First-principles data

| crystal | space group | system | experiment | theory | atomic volume [Å³/atom] |
|---|---|---|---|---|---|
| In$_2$GaAlO$_6$ | R3 | +1.5% biaxial strain parallel to (11-20) | - | SevenNet-l3i5 (machine-learned potential) | 11.2 |
| Ti | P6/mmm | - | Ti (P63/mmc): volume = 17.64 Å³/atom (diffraction) | spline MEAM (force field) | 17.2 |
| Cs$_2$PtC$_2$ | P-3m1 | +3% [0001] uniaxial strain | unstrained Cs2PtC2 (P-3m1): volume = 28.71 Å³/atom (diffraction) | PET-OMat-S (machine-learned potential) | 30.9 |
| InAlO$_3$ | C2/m | +4.5% [001] uniaxial strain | - | MACE-MPA-0+D3(BJ) (machine-learned potential) | 12.1 |